First-principles data

ordered In0.5Ga0.5S in I222, orthorhombic / HSE06@PBE / calculated band gap: 0.75 eV
Al2Ni in C2/m, monoclinic, ε_biax = -1.5% in the (001) plane / GGA-PBEsol / volume: 13.0 Å³ per atom
CaO3Zr in P3m1, trigonal, ε_biax = +1% in the (0001) plane / GGA-PBE / energy relative to the unstrained cell: 2.372 meV/atom / mean in-plane stress, positive in tension: 2.885 GPa
GeSb2Te4, 2D sheet / HSE06 / electron affinity: 3.98 eV
Pd3Pt2RuSi3 in Pm, monoclinic / PET-OMat-S (machine-learned potential) / volume: 14.6 Å³ per atom
Pb2SnHfO6 in R3m, -3% uniaxial strain along [11-20] / GGA-PBE / lattice constant a: 5.863 Å / lattice constant c: 14.70 Å / density: 9.389 g/cm³ / mean distance to the nearest neighbour: 2.130 Å / shortest distance from O to its first shell of neighbours: 2.025 Å / longest distance from O to its first shell of neighbours: 2.165 Å
NaSn2 in Fd-3m, cubic / SevenNet-0 (machine-learned potential) / formation energy: -0.04 eV per atom; vs expt.: NaSn2 (phase not stated): formation enthalpy = -20 kcal/mol (298 K)
ordered InSe0.5S0.5, 2D sheet, isotropic in-plane strain of -1% / GGA-PBE / mean distance to the nearest neighbour: 2.601 Å / height between the outermost atoms: 5.316 Å / shortest distance from In to its first shell of neighbours: 2.557 Å / longest distance from In to its first shell of neighbours: 2.814 Å
SSn, 2D sheet / rev-vdW-DF2 / ionization energy: 4.76 eV
2H-CuInO2 in P63/mmc, hexagonal, +1% uniaxial deformation along [0001] / AM05 (remark: doubtful) / hole mass (harmonic mean over directions): 2.778 m_e / uniaxial stress, positive in tension: 2.587 GPa
GeTiW in P-62m, hexagonal, ε_biax = -0.5% in the (11-20) plane / revPBE / density of states within about 0.2 eV of the Fermi level: 0.845 states/eV per atom
RbMnSb in P4/nmm / GGA-PBEsol / lattice constant a: 4.565 Å / lattice constant c: 8.563 Å / density: 4.880 g/cm³ / mean distance to the nearest neighbour: 3.000 Å / shortest distance from Sb to its first shell of neighbours: 2.722 Å / longest distance from Sb to its first shell of neighbours: 2.722 Å; vs expt.: a = 4.717 Å (powder, 9.9 K, neutron diffraction)
ReTe4W in P-6m2, hexagonal / GGA-PBE (remark: doubtful: it includes the strain energy of another functional's geometry) / formation energy: 0.07 eV per atom
BrCrS in Pmmn, orthorhombic, magnetic moments reversed on every other (010) plane / optB88-vdW / largest spin moment on one atom: 2.938 μB / energy relative to the ferromagnetic start: 53.25 meV per Cr atom; vs expt.: BrCrS (orthorhombic FeOCl-type, Pmmn): ordered moment = 3.09 μB (for Cr, 1.8 K, neutron powder diffraction)
ordered Cs0.5Li0.5Te in P63/mmc, hexagonal, 1.5 GPa / GGA-PBEsol / lattice constant a: 4.672 Å / lattice constant c: 14.98 Å / density: 4.635 g/cm³ / mean distance to the nearest neighbour: 3.019 Å
pre-perovskite PbTiO3 in I4/m, +1% biaxial strain in the (001) plane / GGA-PBEsol / volume: 14.7 Å³ per atom; vs expt.: unstrained PbTiO3 (I4/m): volume = 14.65 Å³/atom (293 K, diffraction)